DFT results

As measured, KN3 (I4/mcm) has a highest zone-centre phonon of 2030 cm⁻¹ (powder, IR spectroscopy). DFT (LDA) predicts that KN3 (P4/mmm) (remark: without LO-TO splitting) has a highest optical phonon frequency at Γ of 2209 cm-1.